Simulation summary

Calculations on CsRbPb2Cl6 [P4/mmm] with PBEsol yield an effective mass of electrons of 0.25 m_e.
Calculations on Hg8Te3Se2S3 [P4mm] with PBE yield a mass per unit volume of 6.437 g/cc, an average distance from each atom to its closest neighbor of 2.736 Å, a unit-cell parameter a of 3.843 Å, a lattice parameter c of 39.15 Å and a Hg-site bond distance averaged over the first neighbor shell of 3.824 Å.
With PBEsol, we obtain for indium phosphide a polycrystalline Poisson's ratio ν (Hill average) of 0.292, an empirically estimated Vickers hardness of 4.935 GPa, a speed of sound (longitudinal, polycrystalline) of 4.823 km s⁻¹, a polycrystalline transverse sound velocity of 2.615 km s⁻¹ and an elastic-constant Debye temperature TD of 295.8 K. Experiment gives it a Poisson's ratio of 0.369 (zincblende, 300 K, stress and strain within {111} plane; derived from measured elastic constants, ultrasonic wave velocity), a microindentation hardness of 4.1 GPa, a longitudinal speed of sound of 5.13 km/s (zincblende, 300 K), a transverse speed of sound of 3.1 km/s (zincblende, 300 K) and a Debye temperature of 321 K (zincblende, 300 K).
Calculations on iron aluminum germanide (Fe3AlGe) [Pm-3m] with PBEsol yield a total magnetic moment per atom of 1.17 μB per atom.
Calculations on TaNbGe2Si4 [Pmmm] (at 2.5 GPa) with LDA yield a density of states within about 0.2 eV of the Fermi energy of 0.396 states/eV per atom.
With GFN1-xTB (tight binding), we obtain for InGaAlP3 [Imm2] a mean atomic volume of 23.1 A^3/atom.
Calculations on rubidium palladium telluride (Rb2Pd3Te4) [Fddd] with MACE-MPA-0 (machine-learned potential) (remark: without LO-TO splitting) yield a highest phonon wavenumber at q = 0 (without LO–TO splitting) of 188 cm^-1.
Calculations on Hg6SeTe5 [P3m1] (+3.6% shear strain between [1-100] and [0001]) with PET-OMat-S (machine-learned potential) yield a strain-induced change in total energy of 1.824 meV per atom and a shearing stress (τ) of 0.455 GPa.
Calculations on PbSiGe2 [P3m1] (+1.5% biaxial strain in the (0001) plane) with r2SCAN yield a Fermi-level density of states of 0.194 states/eV per atom.
Calculations on ScGaAlN3 [P3m1] with PBEsol yield a mean atomic volume of 9.7 A^3/atom.
Calculations on palladium with revTPSS yield a mean atomic volume of 14.6 A^3/atom. Experimentally, Pd (Fm-3m) has a volume of 14.71 Å³/atom (diffraction).
Calculations on M-yttrium tantalate with PBE (remark: doubtful: it includes the strain energy of another functional's geometry) yield a relative total energy (P-4m2 phase taken as zero) of -216.7 meV per atom.
Calculations on NaTaOH3 [P-1] with WC yield a density of states within about 0.4 eV of the Fermi energy of 0.123 states/eV per atom.
Calculations on KHfAsCl2 [P-6m2] with GW (G₀W₀@PBE) yield a calculated Eg^dir of 2.004 eV.
With PBE, we obtain for rutile hafnium oxide a relative total energy (C2/m phase taken as zero) of -20.45 meV per atom.
Calculations on SiO2 [Pna21] (-3% uniaxial strain along [001]) with non-SCC DFTB (tight binding) yield a mean atomic volume of 13.6 A^3/atom. Experiment gives unstrained SiO2 (P3221) a volume of 12.55 Å³/atom (diffraction).
Calculations on Rb2Cu2Cl3Br3 [Cm] with PET-OMat-S (machine-learned potential) yield a formation energy of -1.13 eV atom⁻¹.
Calculations on SnGe3Se4 [Pm] (-3% biaxial strain in the (001) plane) with LDA yield a mean atomic volume of 22.0 A^3/atom.
Calculations on Ga3Al2N2As3 [R3m] with MACE-MPA-0 (machine-learned potential) yield a mean atomic volume of 17.8 A^3/atom.
With PBE, we obtain for In4PAs3 [Amm2] a formation energy of -0.23 eV atom⁻¹.
With PBE, we obtain for indium gallium antimonide (InGaSb2) [P3m1] (at 6 GPa) a mean atomic volume of 29.6 A^3/atom.
Calculations on MgAgCdSn intermetallic [F-43m] with PBE (remark: doubtful: it includes the strain energy of another functional's geometry) yield a formation energy of 0.10 eV atom⁻¹.
With PBEsol, we obtain for gallium aluminum antimonide (Ga3AlSb4) [P3m1] a mean atomic volume of 28.6 A^3/atom.
Calculations on In4PAs2Sb [R3m] (+1% biaxial strain in the (0001) plane) with GFN1-xTB (tight binding) yield a strain-induced change in total energy of 1.395 meV per atom and a mean in-plane stress σ∥ (positive = tensile) of 0.782 GPa.
Calculations on vanadium tin sulfide (VSnS4) [P3m1] (-0.5% biaxial strain in the (0001) plane) with PET-OMat-S+D3(BJ) (machine-learned potential) yield a strain-induced change in total energy of 0.447 meV per atom and a mean in-plane stress σ∥ (positive = tensile) of -0.718 GPa.
With PBE, we obtain for potassium lithium tantalum oxide (KLiTa2O6) [Amm2] an effective mass of electrons of 0.49 m_e.
With PBE+U, we obtain for Pb2V2O7 [Imma] a total magnetic moment per atom of 0.00 μB per atom.
Calculations on gallium aluminum phosphide (Ga5AlP6) [C222] (+2.4% biaxial strain in the (001) plane, other dimensions held) with GLLB-SC yield an effective mass of electrons of 0.33 m_e.
With GW (G₀W₀@PBE), we obtain for 1T-hafnium diselenide [P-3m1] a calculated band gap Eg of 1.03 eV. Measurements on HfSe2 (P-3m1) find a band gap of 1.13 eV.
Calculations on Co10BGe6 [P-31m] with PBE yield a formation energy of -0.13 eV atom⁻¹.
Calculations on K4BePAs [R3m] (+1.12% shear strain between [1-100] and [0001]) with PET-MAD-S 1.6 (machine-learned potential) yield a strain-induced change in total energy of 0.064 meV per atom and a shearing stress (τ) of 0.054 GPa.
Calculations on manganese iron vanadium oxide (MnFeV2O6) [R3] with PBE+U yield a total magnetic moment per atom of 1.30 μB per atom.